## hexagonal Ni3Sn(0001) surface, slab thickness = 10.5 Å
RPBE results
WF: 4.5 eV

## Si2N2O(110) surface (Cmc2_1), slab thickness = 9.4 Å
DFT (r2SCAN) results
valence band maximum below the vacuum level: 6.9 eV

## RuPdZnPb(110) surface (P4mm), slab thickness = 6.8 Å
DFT (PBEsol) results
average nearest-neighbor distance ⟨d_NN⟩: 2.618 Å
film thickness (nucleus to nucleus): 5.256 Å
separation of the closest pair of atoms: 2.545 Å

## ScP(11-20) surface (P6_3/mmc), slab thickness = 5.5 Å
DFT (PBEsol) results
remark: doubtful
WF: 4.2 eV

## maslovite (PtBiTe), Br_Te, 1-in-8 replacement
SevenNet-l3i5 (machine-learned potential) results
substitution energy E_sub: 0.5 eV

## GaAlN2 (P3m1)
DFT (PBE) results
remark: doubtful: it includes the strain energy of another functional's geometry
heat of formation: -0.9 eV atom⁻¹

## InGa3Se3S (P3m1), Sn_In, ε_biaxial = +2%, strain plane (0001) in the ordered-cell basis, doping level 1/4
PBE+D3 results
remark: doubtful: it includes the strain energy of another functional's geometry
substitution energy E_sub: 1.2 eV

## CoNiSi2(010) surface (Pmc2_1), slab thickness = 5.8 Å
DFT (PBE) results
average nearest-neighbor distance ⟨d_NN⟩: 2.231 Å
film thickness (nucleus to nucleus): 4.843 Å
separation of the closest pair of atoms: 2.201 Å

## Al4As3P (P-43m), Sn_Al, 1-in-16 replacement
revPBE+D3(BJ) results
remark: doubtful
substitution energy E_sub: 1.9 eV

## VInB2O6 (R-3)
DFT (PBE) results
net spin moment: 0.2 μ_B/atom

## PtNiGe2 (P21/c)
DFT (PBEsol) results
cell volume per atom: 15 Å^3/atom

## MoS2, Sb_S in a sheet, 12.5% Sb doping
DFT-LDA results
remark: doubtful
WF: 5.4 eV

## Na3PN2O6(010) surface (Imm2), slab thickness = 15.7 Å
SevenNet-l3i5 (machine-learned potential) results
surface energy σ: 0.2 J m-2

## rhombohedral Bi2Se3 (R-3m), sheet, 1 layer
PBEsol+D3(BJ) results
calculated bandgap energy: 0.9 eV
observed: Bi2Se3 (tetradymite-type, 6 quintuple layers, R-3m): optical gap 0.5 eV (few layers, film, 6 layers, optical absorption)

## LaBiGa2O6 (R3), neutral Bi-on-Ga antisite (site 1 of 2), 30-atom cell, from the pure elements
DFT (PBE) results
formation enthalpy: 3.5 eV

## 2H-VTe2 (P6_3/mmc), atomically thin sheet, thickness of 4 layers
DFT (r2SCAN) results
largest on-site spin moment: 1.172 Bohr magnetons

## RbNaHI (P4mm), (110) surface, 9.2 Å film
HSE06@PBE results
calculated bandgap energy: 4.1 eV

## In2SeS2 (Cc), Cl substituting for Se, 25% Cl
DFT (PBEsol) results
a: 12.26 Å
unit cell dimension b: 6.981 Å
unit cell dimension c: 7.521 Å
average distance from the impurity site to the 3 nearest atoms: 2.853 Å
volume change per atom: 1.707 %

## CdZnO2 (Pm)
PBE+D3(BJ) results
remark: doubtful
N(E) within ~0.4 eV of E_F: 0.029 states/eV per atom

## BiVC2 (P3m1)
PBE+D3(BJ) results
N(E) within ~0.2 eV of E_F: 0.501 states/eV per atom

## NbPt2 (Immm)
DFT (PBEsol) results
heat of formation: -0.7 eV atom⁻¹

## Ba2Bi3(010) surface (Immm), slab thickness = 7.8 Å
DFT (PBEsol) results
N(E) within ~0.2 eV of E_F: 1.016 states/eV per atom

## In4Ga2ScAlN8 (C2)
HSEsol results
calculated bandgap energy: 2.1 eV

## Rb2PtCl3Br3 (R3m)
r2SCAN+D3(BJ) results
remark: doubtful
hole conductivity effective mass (directional harmonic mean): 1.532 m_0

## InGaP2(11-20) surface (P3m1), slab thickness = 4.0 Å
AM05 results
electron affinity (EA): 3.5 eV

## Fe2SbAsS2 (P2_1)
DFT (PBEsol) results
theoretical density: 6.884 g cm⁻³
average nearest-neighbor distance ⟨d_NN⟩: 2.256 Å
a: 5.823 Å
unit cell dimension b: 5.732 Å
unit cell dimension c: 5.824 Å
conventional unit-cell parameter β: 112.4 deg

## GaAl2N3(11-20) surface (P3m1), slab thickness = 7.8 Å
PBE+D3 results
electron affinity (EA): 3.4 eV

## Pt2Ni2Ga3Al3 (Pm)
DFT-LDA results
N(E) within ~0.4 eV of E_F: 0.225 states/eV per atom

## fergusonite LaNbO4 (C2/c)
DFT (r2SCAN) results
G_Hill: 38.67 GPa
Young's modulus (Voigt–Reuss–Hill average): 103.0 GPa
ν_VRH: 0.331
polycrystalline longitudinal sound velocity: 5.116 km/s
transverse sound velocity v_t of the polycrystalline aggregate: 2.570 km/s
Debye temperature from elastic wave velocities: 356.2 K

## TaV (Cmmm)
DFT (PBE) results
a: 3.216 Å
unit cell dimension b: 4.572 Å
unit cell dimension c: 4.384 Å
theoretical density: 11.95 g cm⁻³
average nearest-neighbor distance ⟨d_NN⟩: 2.719 Å
separation of the closest pair of atoms: 2.719 Å

## Fe5Co(010) surface (Cmmm), slab thickness = 8.0 Å
DFT (PBE) results
WF: 4.8 eV

## In3As2Sb (P1), neutral In vacancy (site 5 of 6), 24-atom cell
DFT (r2SCAN) results
remark: doubtful
net μ_spin per cell: 0.330 Bohr magnetons
largest on-site spin moment: 0.077 Bohr magnetons